{"compound": "GaF3", "space_group": "R-3c", "method": "HSE06@PBE", "calculated smallest direct gap [eV]": 7.062, "measured": "band gap 9.8 eV"}
{"compound": "ordered SrZr0.5Ti0.5O3", "space_group": "I4/m, #87", "method": "DFT (r2SCAN)", "volume [Å³/atom]": 13}
{"compound": "CoMnAs2", "space_group": "Pmn21", "system": "(100) surface, 6.9 Å film", "method": "DFT-PBE", "surface energy [J/m2]": 1.1}
{"compound": "NaNO2", "space_group": "Imm2", "system": "(010) surface, 5.4 Å film", "method": "PBE0@PBE", "electron affinity [eV]": 2.8}
{"compound": "L10 NiFe", "space_group": "P4/mmm, #123", "system": "neutral iron vacancy defect, under -4.5% of biaxial strain in the (001) plane, 32-atom cell", "method": "DFT-PBEsol", "density of states within about 0.4 eV of the Fermi level [states/eV per atom]": 0.972, "spin polarisation near the Fermi level [%]": -18.99, "net spin moment of the cell [μB]": 44.84, "largest spin moment on one atom [μB]": 2.592}
{"compound": "Pd5Cu2", "space_group": "C2/m, #12", "method": "PET-OMat-S (machine-learned potential)", "volume [Å³/atom]": 14}
{"compound": "ordered Hf0.5Zr0.5O2", "space_group": "Pmmn, #59", "system": "neutral oxygen vacancy defect (site 2 of 4), 48-atom cell, from the pure elements", "method": "DFT (r2SCAN)", "formation energy [eV]": 6.2}
{"compound": "willemite-II Si3N4", "method": "revTPSS", "remark": "doubtful", "hole mass (harmonic mean over directions) [m_e]": 1.313}
{"compound": "In3AlGa2Se3Te3", "system": "isolated sheet", "method": "revPBE+D3", "remark": "doubtful", "ionization potential [eV]": 4.8}
{"compound": "Sc2O3(0001)", "space_group": "R-3c, #167", "system": "7.2 Å film", "method": "hybrid DFT (HSE06)", "electron affinity [eV]": 2.8}
{"compound": "MnPS3", "space_group": "C2/m, #12", "system": "isolated sheet, 1 layer", "method": "DFT (LDA)", "remark": "not the ground state", "work function [eV]": 5.5, "measured": "MnPS3 (layered MPS3 structure, C2/m): work function 5.45 eV (few layers, 13 layers, (001) face, ARPES secondary electron cutoff)"}
{"compound": "ordered Ga2Al0.5In0.5ScO6", "space_group": "P1, #1", "method": "BLYP", "remark": "doubtful: it includes the strain energy of another functional's geometry", "formation energy [eV/atom]": -2.4}